First-principles data

Crystal	Symmetry	Case	observed	Theory	Remark	Result
rucklidgeite (PbBi2Te4)	R-3m	sheet, 1 layer	-	HSE06	-	EA 4.3 eV
ordered Ge0.5Si0.5S2	I-4	substitutional Ga on the Ge site, 1 in 5	-	PBE	doubtful: the moment doesn't fit the electron count, so bands are partly filled on this k-mesh	net μ_spin per cell 0.658 Bohr magnetons; highest spin moment of any atom 0.048 Bohr magnetons
V2Mn	P-3m1	-	-	PBE	-	atomic volume 12 Å³/atom
YSeH	P-6m2	substitutional Sb on the Se site, 1 in 8	-	PBE	doubtful: the moment doesn't fit the electron count, so bands are partly filled on this k-mesh	net μ_spin per cell 0.778 Bohr magnetons; highest spin moment of any atom 0.196 Bohr magnetons
wurtzite gallium phosphide	-	(10-10)-oriented surface, 6.6 Å film	GaP (F-43m): ionisation energy 5.86 eV	HSE06@PBE	-	VBM depth below vacuum 5.8 eV
NbSSe	-	substitutional Br on the Se site in a sheet, 8.33% Br	-	PBE	-	average DOS within approximately ±0.4 eV of the Fermi level 0.605 states/eV per atom
Sb2Se3	Pnma	-	formation enthalpy -128 kJ/mol (at 298.15 K, by direct synthesis calorimetry)	PBE+D3(BJ)	-	heat of formation -0.3 eV/atom
rock-salt SnAs	Fm-3m	(001) surface, 17.1 Å film	-	RPBE+D3	doubtful: it includes the strain energy of another functional's geometry	surface energy γ 0.6 J/m^2
MoNi4	I4/m	(110) surface, 8.1 Å film	-	PBE	-	average DOS within approximately ±0.2 eV of the Fermi level 1.318 states/eV per atom
rock-salt VC	Fm-3m	(001) surface, 12.3 Å film	VC (Fm-3m): work function 3.85 eV (298 K)	AM05	-	work function φ 4.2 eV
PbCdNa2	F-43m	neutral Cd vacancy, 32-atom cell, from the pure elements	-	PET-OMat-S (machine-learned potential)	-	E_form 0.4 eV
W2MoSi6	C222	(001) surface, 13.3 Å film	-	LDA	-	work function φ 4.5 eV
hexagonal antiperovskite Ba3BiN	-	-	-	r²SCAN+D3(BJ)	-	heat of formation -1.1 eV/atom
MoTaSe4	P-6m2	substitutional Cl on the Se site (next to 3 Ta), 1 in 16	-	PET-OMAD-S (machine-learned potential)	doubtful: it includes the strain energy of another functional's geometry	substitution energy E_sub -0.8 eV
BiSb3PO4Cl	Cm	-	-	PBE	-	ρ_calc 6.362 g/cm3; mean NN distance 2.318 Å; a-axis lattice constant 12.52 Å; cell parameter along the b axis 3.792 Å; lattice constant c 7.955 Å; angle between the a and c axes of the conventional cell 103.1 deg
MoSTe	P6_3mc	2D sheet, 2 layers	-	LDA	doubtful	work function φ 3.6 eV